[r²SCAN] ZnCr4N3 (Cmcm): V/N = 10 A^3/atom
[r²SCAN+rVV10] Mn2PdBi2 (Imm2): V/N = 22 A^3/atom
[r²SCAN+U+rVV10] Ti3O4(SO4)2 (Cccm): V/N = 12 A^3/atom
[r²SCAN+rVV10] WZn3As4 (P-1): V/N = 18 A^3/atom
[r²SCAN] MoGa2B (P-1): V/N = 14 A^3/atom
[r²SCAN+rVV10] FeBi (P4/nmm): V/N = 23 A^3/atom
[r²SCAN+rVV10] GaHfF7 (Cmme): V/N = 12 A^3/atom
[r²SCAN] MgSe (magnesium selenide) (P4_222): V/N = 28 A^3/atom
[GGA-PBEsol] rutile ruthenium dioxide: V/N = 10 A^3/atom; vs observed: volume = 10.45 Å³/atom (diffraction)
[r²SCAN+rVV10] ZnNbF6 (Pnma): V/N = 11 A^3/atom
[r²SCAN] Ca4O3 (Pmmm): V/N = 17 A^3/atom
[r²SCAN+rVV10] Zn2O(CN2) (C2/c): V/N = 12 A^3/atom
[r²SCAN] Ca4Cu2ZnSn5 (Pm): V/N = 24 A^3/atom
[r²SCAN+rVV10] CSb3 (C2/m): V/N = 26 A^3/atom
[r²SCAN+U] CsFe(O2)2 (I4_1/a): V/N = 16 A^3/atom
[r²SCAN] ordered Cs0.25K0.5Li0.25Ge0.5Si0.5 (Pnma): V/N = 31 A^3/atom
[r²SCAN+rVV10] Nb3SbS6 (Cm): V/N = 22 A^3/atom
[r²SCAN+U+rVV10] Fe4Ge3F24 (R-3): V/N = 12 A^3/atom
[r²SCAN] B20 FeGe (P213): V/N = 13 A^3/atom; vs observed: volume = 12.89 Å³/atom (diffraction)
[r²SCAN] V6OsSi (Pm-3): V/N = 13 A^3/atom
[r²SCAN] FeN (iron mononitride) (Fm-3m): V/N = 9 A^3/atom; vs observed: FeN (F-43m): volume = 9.99 Å³/atom (diffraction)
[r²SCAN] CoTiN2 (P3m1): V/N = 10 A^3/atom
[r²SCAN+U] Gd2VO5 (P2_1/m): V/N = 14 A^3/atom
[r²SCAN] YCoTi2N4 (P2_1/m): V/N = 10 A^3/atom
[r²SCAN] Li5NbO4 (C2/c): V/N = 9 A^3/atom
[r²SCAN+U] NiCr2ZrO6 (R3): V/N = 11 A^3/atom
[r²SCAN+rVV10] Ge3Sb4 (P21/m): V/N = 28 A^3/atom
[r²SCAN+rVV10] PtSe (R-3m), spin polarisation off: V/N = 20 A^3/atom
[r²SCAN+rVV10] BiRhRuO6 (P21/m): V/N = 12 A^3/atom
[r²SCAN+rVV10] In4WO5 (P2_1/c): V/N = 17 A^3/atom
[r²SCAN+rVV10] AlSn2Se5F (P2/m): V/N = 24 A^3/atom
[r²SCAN] CaTh2Sc (P21/m): V/N = 34 A^3/atom